We ran GGA-PBE on SbIn (C2/m) and found that its cell volume per atom is 28.7 A^3/atom. In experiments on SbIn (F-43m), the volume is 33.85 Å³/atom (diffraction).